{"formula": "rhombohedral caesium hexafluorobromate", "sg": "R-3, rhombohedral", "case": "(11-20) surface, 4.0 Å film", "xc": "HSE06@PBE", "calculated lowest direct bandgap [eV]": 4.981}
{"formula": "trigonal Zr2TaC3", "sg": "P-3m1, trigonal", "case": "(10-10) surface, 5.6 Å film", "xc": "DFT (PBEsol)", "γ_surf [J m⁻²]": 3.6}
{"formula": "rhombohedral TlGaSeTe", "sg": "R3m, rhombohedral", "case": "2D slab, 2 layers", "xc": "DFT (LDA)", "electronic density of states near the Fermi level (within about 0.2 eV) [states/eV per atom]": 0.090}
{"formula": "trigonal InGa2PAs2", "sg": "P3m1, trigonal", "case": "(11-20) surface, 6.2 Å film", "xc": "PBE0", "calculated lowest direct bandgap [eV]": 1.988}
{"formula": "trigonal ordered Cd0.5Zn0.5Se", "sg": "P3m1, trigonal", "xc": "revPBE+D3(BJ)", "harmonic average of the effective mass of holes over crystal directions [m_0]": 0.219}
{"formula": "2H-MoSe2", "sg": "P63/mmc", "case": "Bi substituting for Mo, 1 in 8", "xc": "rev-vdW-DF2", "substitution energy [eV]": 5.1}
{"formula": "monoclinic Ga2AlN3", "sg": "Cm, monoclinic", "case": "neutral interstitial Cu atom, 36-atom cell", "xc": "DFT (r2SCAN)", "calculated largest spacing between adjacent energy levels near the Fermi level [eV]": 2.621, "calculated occupied-unoccupied gap [eV]": 0.000, "measured": "Ga2AlN3 (alloy, P63mc): band gap = 4.09 eV (film, photoluminescence peak)"}
{"formula": "Ge2ScGaTe5", "sg": "P3m1", "xc": "rVV10", "remark": "doubtful: the cell and its end members may not have kept one structure", "ΔE_mix vs. P-3m1 Ge2Ga2Te5 and P-3m1 Ge2Sc2Te5 [meV per atom]": -12.68}
{"formula": "CdCl2-type cobalt dichloride", "case": "2D slab, 5 layers", "xc": "rVV10", "max. atomic spin moment ms [Bohr magnetons]": 2.507}
{"formula": "TaNbS4", "sg": "P2/m", "xc": "rVV10", "electronic density of states near the Fermi level (within about 0.4 eV) [states/eV per atom]": 0.526, "highest Γ-point phonon frequency of the simulation cell [cm⁻¹]": 365.2, "ΔE_mix vs. P-3m1 TaS2 and P-3m1 NbS2 [meV per atom]": -3.042}
{"formula": "corundum-type gallia", "xc": "DFT (PBE)", "incompressibility [GPa]": 200, "measured": "bulk modulus = 220 GPa (powder, synchrotron X-ray diffraction in a diamond-anvil cell)"}
{"formula": "orthorhombic NiAuSn8", "sg": "C222, orthorhombic", "case": "(010) surface, 5.8 Å film", "xc": "DFT (LDA)", "remark": "doubtful: it includes the strain energy of another functional's geometry", "γ_surf [J m⁻²]": 0.5}
{"formula": "tetragonal HfZr2N3", "sg": "I4/mmm, tetragonal", "case": "C replacing N (next to 4 Hf and 2 Zr), 16.7% C", "xc": "DFT (r2SCAN)", "lattice constant a [Å]": 3.239, "unit cell dimension c [Å]": 13.77, "doped-site bond distance d_avg, averaged over the 6 nearest neighbours [Å]": 2.287, "relative change in volume per atom [%]": 1.238}
{"formula": "B2 rubidium chloride", "xc": "PBE+D3(BJ)", "calculated electronic band gap [eV]": 5.1, "measured": "RbCl (NaCl type, Fm-3m): band gap = 8.2 eV"}
{"formula": "monoclinic Bi3SbTe6", "sg": "Cm, monoclinic", "xc": "PBE+D3(BJ)", "volume [Å³ per atom]": 33}
{"formula": "monoclinic WMoSeTe3", "sg": "C2/m, monoclinic", "xc": "PW91", "remark": "doubtful", "me* [m_0]": 0.56}
{"formula": "tetragonal AgSn2", "sg": "I4/mmm, tetragonal", "case": "(110) surface, 6.8 Å film", "xc": "DFT (PBEsol)", "γ_surf [J m⁻²]": 0.6}
{"formula": "orthorhombic palladium monogermanide", "xc": "r2SCAN+rVV10", "remark": "doubtful: it includes the strain energy of another functional's geometry", "E_form [eV/atom]": -0.4}
{"formula": "trigonal In3P2Sb", "sg": "P3m1, trigonal", "case": "(11-20) surface, 8.6 Å film", "xc": "PET-OMAD-S (machine-learned potential)", "γ_surf [J m⁻²]": 0.5}
{"formula": "hexagonal InAlO3", "sg": "P6_3/mmc, hexagonal", "case": "(10-10) surface, 8.5 Å film", "xc": "PBE+D3", "E_vac − E_VBM [eV]": 5.7}
{"formula": "tetragonal SnSi2", "sg": "I4/mmm, tetragonal", "xc": "vdW-DF-cx", "volume [Å³ per atom]": 20}
{"formula": "orthorhombic ordered Sc0.8In0.2N", "sg": "Immm, orthorhombic", "xc": "SevenNet-l3i5 (machine-learned potential)", "polycrystalline shear modulus in the Voigt-Reuss-Hill approximation [GPa]": 116.0, "isotropic Young's modulus in the Voigt–Reuss–Hill (VRH) scheme [GPa]": 289.5, "Poisson's ratio (Voigt–Reuss–Hill average)": 0.248, "vL (polycrystal) [km s⁻¹]": 8.227, "S-wave velocity of the polycrystalline material [km s⁻¹]": 4.760, "Debye temperature (elastic) [K]": 690.3}
{"formula": "Ti2InC MAX phase", "case": "neutral vacancy on the C sublattice, 32-atom cell, from the pure elements", "xc": "DFT (r2SCAN)", "remark": "doubtful: it includes the strain energy of another functional's geometry", "E_f [eV]": 3.6}
{"formula": "Heusler Ni2MnSn", "case": "(110) surface, 6.4 Å film", "xc": "DFT (PBE)", "electronic density of states near the Fermi level (within about 0.2 eV) [states/eV per atom]": 0.592, "spin polarisation near the Fermi level [%]": -18.68, "max. atomic spin moment ms [Bohr magnetons]": 3.737}